Simulation summary

DD-r2SCANH run on trigonal ZrRuBr6 (P31m, no. 157) finished: theoretical energy gap = 3.5 eV
DFT-HSE06 run on orthorhombic Li5AgCu4 (Cmmm, no. 65) finished: N(E) within ~0.2 eV of EF = 0.269 states/eV per atom
SevenNet-0 (machine-learned potential) run on tetragonal Zr3FeRh2 (P4/mmm, no. 123) (remark: doubtful: it relaxed to a cell whose proportions differ from the given one's by over 8%; without LO-TO splitting) finished: maximum zone-center phonon frequency (no LO-TO splitting) = 191 cm⁻¹
HSE12 run on BaAlAu2Ga (I-4m2), on the lattice of BaMgAu2Ga finished: theoretical energy gap = 0.0 eV
DFT-PBEsol run on Ga3P2Sb (I-4m2), +1.6% biaxial strain in the (001) plane finished: strain energy = 3.871 meV/atom, ⟨σ∥⟩ (tension positive) = 1.766 GPa
PET-MAD-S 1.6 (machine-learned potential) run on rhombohedral LiScTe2 (R-3m, no. 166) finished: elastic constant C44 = 18.05 GPa, Hill-averaged Poisson ratio = 0.259, polycrystalline P-wave velocity = 3.723 km s⁻¹, transverse sound velocity vt of the polycrystalline aggregate = 2.124 km s⁻¹, Debye temperature from elastic constants = 237.1 K
DFT-PBEsol run on orthorhombic AlB2N3 (Cmc21, no. 36), under 12 GPa pressure finished: atomic volume = 7 Å^3/atom
r2SCAN+D3(BJ)-ATM+SOC run on tetragonal HfPd2Ag (P4/mmm, no. 123) finished: atomic volume = 17 Å^3/atom
PET-OMat-S (machine-learned potential) run on tetragonal Mo2RuRh3Si2 (I4mm, no. 107) finished: ΔEf = -0.5 eV per atom
DFT (LDA) run on rhombohedral Pb3SnO6 (R-3, no. 148), ε_[11-20] = +2%, uniaxial finished: atomic volume = 14 Å^3/atom
DFT-r2SCAN run on tetragonal WMn2Ga (P4/mmm, no. 123) finished: N(E) within ~0.4 eV of EF = 0.559 states/eV per atom, spin polarisation in the vicinity of the Fermi level = 31.31 %, maximum atom-resolved spin moment = 3.280 μ_B
DFT-HSE06 run on monoclinic Na2SnZrS4 (P2/m, no. 10) finished: atomic volume = 22 Å^3/atom
DFT-PBEsol run on monoclinic Ga2Al2N3As (Cm, no. 8) finished: atomic volume = 14 Å^3/atom
WC run on hexagonal SnCu (P6/mmm, no. 191) finished: theoretical energy gap = 0.0 eV
SevenNet-0 (machine-learned potential) run on Ta3NbN4 (Pmm2) finished: Voigt–Reuss–Hill shear modulus = 151.8 GPa, Hill-averaged Young's modulus = 395.1 GPa, Hill-averaged Poisson ratio = 0.302, polycrystalline P-wave velocity = 6.396 km s⁻¹, transverse sound velocity vt of the polycrystalline aggregate = 3.408 km s⁻¹, Debye temperature from elastic constants = 509.9 K
DFT-PBEsol run on LiPd2Au9 (P-3m1) (remark: without LO-TO splitting) finished: maximum zone-center phonon frequency (no LO-TO splitting) = 300 cm⁻¹
DFT-r2SCAN run on tetragonal Y4AuZn (P4/mmm, no. 123) finished: theoretical energy gap = 0.0 eV
DFT-HSE06 run on tetragonal MnRe3Ga4Si4 (I4mm, no. 107), ε_[110] = -1.5%, uniaxial finished: theoretical direct band gap = 1.146 eV
DFT-HSE06 run on monoclinic Mo2WRu3Ni6 (C2/m, no. 12) finished: atomic volume = 12 Å^3/atom
DFT-PBEsol run on MnPtBr6 (R-3) (remark: not the ground state) finished: elastic constant C33 = 64.90 GPa, elastic constant C44 = 23.74 GPa, maximum atom-resolved spin moment = 4.191 μ_B, Hill-averaged Poisson ratio = 0.264, polycrystalline P-wave velocity = 3.033 km s⁻¹, transverse sound velocity vt of the polycrystalline aggregate = 1.718 km s⁻¹
DFT-r2SCAN run on BaCu2Te2 (P-3m1) finished: ΔEf = -0.8 eV per atom
rev-vdW-DF2 run on triclinic SiAsS (P-1, no. 2), ε_[100] = +1.2%, uniaxial (remark: doubtful: it relaxed to a cell whose proportions differ from the given one's by over 8%) finished: strain energy = 0.254 meV/atom, uniaxial stress σ (positive in tension) = 0.279 GPa
DFT-HSE06 run on hexagonal NbRhNi (P63/mmc, no. 194) finished: lowest q = 0 optical phonon frequency ν_opt (minus sign if imaginary) = 93.72 cm⁻¹
vdW-DF3-opt2 run on MgYPdSi2 (F222) finished: atomic volume = 18 Å^3/atom
HSE12+SOC run on orthorhombic La2PdIrIn4 (Amm2, no. 38) finished: theoretical energy gap = 0.0 eV
DFT (LDA) run on MgGeP2O8 (C2/m) (remark: doubtful) finished: hole effective mass (harmonic mean over directions) = 1.826 mₑ
r2SCAN+D3(BJ) run on Pb2CdI6 (P-31m), -1.5% biaxial strain in the (0001) plane finished: atomic volume = 40 Å^3/atom
GW (G0W0@r2SCAN) run on cubic BaSi2, +1.5% [001] uniaxial strain, lateral dimensions fixed (remark: doubtful) finished: theoretical direct band gap = 0.338 eV; vs observed: BaSi2 (Pnma): smallest direct gap 1.39 eV (film, 500 nm, 295 K, direct absorption edge from photocurrent spectrum)
DD-PBE0 run on orthorhombic Ca2MgPAs (Cmc21, no. 36), (010) in-plane biaxial strain of +0.8% finished: theoretical energy gap = 2.0 eV
DFT-r2SCAN run on monoclinic Sc2ZrPdPt2 (C2/c, no. 15) finished: ΔEf = -1.1 eV per atom
PET-OMat-S+D3(BJ) (machine-learned potential) run on rhombohedral CdO (R3m, no. 160), ε_[0001] = -2%, uniaxial finished: atomic volume = 17 Å^3/atom; vs observed: unstrained CdO (Fm-3m): volume 12.94 Å³/atom (diffraction)
MACE-MPA-0 (machine-learned potential) run on tetragonal Pd5Pt3Si4 (I-42m, no. 121) finished: ΔEf = -0.7 eV per atom